K2NbO6Ta (Pm); PBEsol; theoretical band gap 1.90 eV [experiment: KTa0.5Nb0.5O3 (alloy): band gap = 3.6 eV]
ordered Al0.25Ga0.75N (Pmm2); LDA; theoretical band gap 1.51 eV [experiment: Al0.25Ga0.75N (alloy, amorphous): optical gap = 4.1 eV (film, from transmission cutoff near 300 nm, UV-visible transmission)]
Mn3O8W (C2/m); PBE; theoretical band gap 0.00 eV
ordered Ga0.75Al0.25Sb (Pmm2), uniaxial [010] strain of +1.5%, laterally clamped; HSE06@PBE; theoretical band gap 0.79 eV
ordered W0.25Mo0.75 (Pmma); SCAN; theoretical band gap 0.00 eV
PbSb2O6-type O6Sb2Sr (P-31m), (0001) in-plane biaxial strain of +1.5%; HSE06@PBE; theoretical band gap 4.13 eV [experiment: unstrained O6Sb2Sr (P-31m): band gap = 5.0 eV (powder, optical)]
As2CdO6 (P-31m); GW (G0W0 from PBE); theoretical band gap 3.63 eV
O6Pb2TiZr (I4mm); HSE06; theoretical band gap 3.64 eV
HfN2Ta (R3m); PBEsol; theoretical band gap 0.00 eV
Mo3S6Se2Ta (Pm), (001) in-plane biaxial strain of -1%; PBEsol; theoretical band gap 0.00 eV
Bi2IO4Pr (P4/mmm), +0.5% uniaxial strain parallel to [100]; PBEsol; theoretical band gap 0.00 eV
AlInN3Y (P2_1); r2SCAN; theoretical band gap 2.49 eV
HfNbSi4 (Amm2); PBE; theoretical band gap 0.00 eV
GaIn2S2Se2 (P3m1); rSCAN; theoretical band gap 0.00 eV
GePbSiSn (Pmm2); PBEsol; theoretical band gap 0.00 eV
YCu4Al8 (I4/mmm), +2% biaxial strain in the (100) plane, other dimensions held; PBE; theoretical band gap 0.00 eV
C2VW (Pmm2), (001) in-plane biaxial strain of +1%; optB88-vdW; theoretical band gap 0.00 eV
BeTe4Zn3 (P3m1); HSE06; theoretical band gap 2.54 eV
SnReS4 (P3m1), at 0.5 GPa; vdW-DF2; theoretical band gap 0.00 eV
Cu2P2Zr (P-3m1), +2.4% uniaxial strain parallel to [0001]; PBEsol+SOC; theoretical band gap 0.00 eV
N2O3Zr3 (Cmc2_1); HSE06@PBE; theoretical band gap 4.29 eV
Be3O4Zn (I-42m); HSE06@PBE; theoretical band gap 6.17 eV
ordered Mg0.75Zn0.25O (P4/mmm); HSE06@PBE; theoretical band gap 4.55 eV
BaO6PbZr2 (Pmm2); PBEsol; theoretical band gap 3.31 eV